Calculated properties

Formula, Space group, System, Method, Result, observed
half-Heusler MnPtSn, F-43m, at 6 GPa, DFT (PBEsol), density of states within about 0.2 eV of the Fermi level 0.573 states/eV per atom; mean Fermi velocity 5.087 10⁵ m/s; spin polarisation near the Fermi level -11.79 %; largest spin moment on one atom 3.432 μB, "MnPtSn (cubic half-Heusler, F-43m) at ambient pressure: ordered moment = 3.52 μB (for Mn, 2 K, powder neutron diffraction)"
tetragonal ZrS, P4/nmm, -, DFT (PBEsol), density of states within about 0.2 eV of the Fermi level 0.586 states/eV per atom; mean Fermi velocity 5.777 10⁵ m/s, -
orthorhombic ScNbH2, Pmmm, "+2.4% [100] uniaxial strain, lateral dimensions fixed", DFT (PBEsol), "density of states within about 0.2 eV of the Fermi level 0.482 states/eV per atom; energy relative to the unstrained cell 4.889 meV/atom; uniaxial stress, positive in tension 5.420 GPa", -
A15 V3Ga, -, -, DFT (PBE), density of states within about 0.2 eV of the Fermi level 1.814 states/eV per atom; spin polarisation near the Fermi level -4.55 %; largest spin moment on one atom 0.185 μB, -